Compound & Symmetry & Case & experiment & Method & Result \\
\hline
RuCoAl2 & Fm-3m, cubic & - & - & PET-OMat-S (machine-learned potential) & longitudinal wave speed c_L in a polycrystal 6.833 km s⁻¹; aggregate shear-wave velocity V_S 3.912 km s⁻¹; Θ_D (elastic) 555.4 K \\
ZnTe & - & - & volume 28.22 Å³/atom (diffraction) & LAK & atomic volume 30.2 Å³/atom \\
Lu2Pd2Sn & P4/mbm & - & - & LDA & N(E) within ~0.2 eV of E_F 0.511 states/eV per atom \\
Ba3ZrTi2O9 & P4/mmm, tetragonal & applied [110]–[001] shear of +1.5% & - & r2SCAN & average nearest-neighbour interatomic distance 2.167 angstrom; min. Zr–1NN distance 2.042 angstrom; longest Zr–neighbour distance in the first coordination sphere 2.152 angstrom \\
Ga2PAs & Pmc21 & +3.6% uniaxial strain along [010] & - & PBE & longest Ga–neighbour distance in the first coordination sphere 2.531 angstrom; strain averaged over the two transverse directions -0.685 % \\
GaBN2 & Pmm2 & at 4.5 GPa & - & r²SCAN+rVV10 & cell length a 2.759 angstrom; unit cell dimension b 5.879 angstrom; lattice parameter c 5.050 angstrom; crystal density 4.402 g/cm^3; average nearest-neighbour interatomic distance 1.535 angstrom; min. N–1NN distance 1.397 angstrom \\
KZn2BO3Cl2 & R32, rhombohedral & biaxially strained by -0.8% in the (0001) plane & - & HSE06@PBE & calculated minimum direct band gap 6.125 eV \\
Sb4S3Se3 & - & sheet, +2% biaxial strain in its plane & - & HSE06 & calculated E_gap 1.47 eV \\